DFT results

Within r2SCAN+U, hexagonal Ba3Fe2TiO9 (P6_3mc) is found to have a CBM effective mass of 2.10 m0.
Within r2SCAN, trigonal MgCrTeO6 (P-31c) is found to have a single-crystal elastic constant C11 of 318 GPa, a single-crystal elastic constant C12 of 136 GPa, a single-crystal elastic constant C13 of 120 GPa, a single-crystal elastic constant C33 of 286 GPa, a single-crystal elastic constant C44 of 148 GPa and a single-crystal elastic constant C15 of -20.7 GPa.
Within r2SCAN, cubic ZrFeNiAl (F-43m) is found to have a minimum iron–aluminum bond distance d_min of 2.64 Å, a minimum zirconium–iron bond distance d_min of 2.64 Å and a minimum zirconium–nickel bond distance d_min of 2.64 Å.
hexagonal NiCN2 (P6_3/mmc) was studied in r2SCAN, where its nitrogen electric field gradient (V_zz) equals 1.15 ×10²¹ V/m², its η_Q(N) equals 0.00, its magnitude of the N quadrupole coupling constant equals 0.568 MHz and its position of the highest-frequency peak in the nitrogen NQR spectrum equals 0.426 MHz.
triclinic NaLuP2S6 (P-1) was studied in r2SCAN shifted to the HSE06 gap, where its n_∞ equals 2.30, its high-frequency dielectric constant ε_∞ equals 5.29, its refractive index at 589 nm equals 2.40, its double refraction at long wavelengths equals 0.210, its optical birefringence at 589 nm equals 0.234 and its Abbe number V_d equals 18.
orthorhombic Sc2Pt2Ge3 (Cmcm) was studied in r2SCAN, where its small-sphere absorption in water over the 400–700 nm range equals 12 μm²/μm³ and its small-sphere absorption in water over the 700–1350 nm range equals 4.8 μm²/μm³.
Within r2SCAN, tetragonal WPt12In3 (P4/mmm) is found to have an average QTAIM charge of W of 1.46 e, an average QTAIM charge of Pt of -0.40 e and an average QTAIM charge of In of 1.12 e.
Within r2SCAN, orthorhombic Sc5Al2Te2 (Cmce) is found to have a Sc 3d partial density of states at the Fermi level per eV per Sc atom of 1.29, an Al 3p partial density of states at the Fermi level per eV per Al atom of 0.21, a Te 5s partial density of states at the Fermi level per eV per Te atom of 0.007 and a Te 5p partial density of states at the Fermi level per eV per Te atom of 0.048.
Within GW (G₀W₀@r2SCAN), hexagonal InTe (P6_3/mmc) is found to have a computed direct band gap of 1.32 eV, a renormalisation factor Z at the valence-band maximum of 0.77, a QP weight at the CBM of 0.79, a computed SOC-corrected band gap of 1.16 eV and a computed lowest direct bandgap including spin-orbit interaction of 1.23 eV. Experimentally, InTe (P63/mmc) has a band gap of 1.8 eV (film, 2 layers, scanning tunnelling spectroscopy) and a band gap of 2.1 eV (film, 1 layer, scanning tunnelling spectroscopy).
Within r2SCAN+U, monoclinic Ba2CaCuCr2F14 (C2/c) is found to have a cell volume per atom of 13.5 Å^3/atom. In the lab, it shows a volume of 13.40 Å³/atom (diffraction).
Within r2SCAN, CaTiIr2Ge (I-4m2) is found to have a perceptual lightness L* of 74, a CIE 1976 a* coordinate of -4, a CIELAB yellow-blue coordinate b* of -5 and a colour coordinate C* (CIELAB) of 6.
tetragonal VZn2 (I4/mmm) was studied in r2SCAN + SOC, where its V orbital moment for magnetization along the c axis equals -0.021 μ_B and its orbital magnetic moment of vanadium with spins along [1 −1 0] equals -0.025 μ_B.
monoclinic Mg2Cd2TeSe3 (C2) was studied in HSE06, where its computed direct band gap equals 2.38 eV, its computed SOC-corrected band gap equals 2.21 eV and its computed lowest direct bandgap including spin-orbit interaction equals 2.21 eV.
Within r2SCAN+rVV10, orthorhombic Tl2PtI5 (Fmmm) is found to have a T_vis of a 10 nm film of 70 %, a width of the hyperbolic frequency range of 1.00 eV and an average interband contribution to Im(ε) in the 800–2500 nm range of 0.45.
Within r2SCAN, trigonal Rb2EuF6 (P-3m1) is found to have a m_n* parallel to the (001) plane of 8.4 m0 and an electron m* (∥ c) of 30 m0.
Ir2CoGa (Fm-3m) was studied in r2SCAN, where its density of states at the Fermi energy equals 1.08 per eV per atom.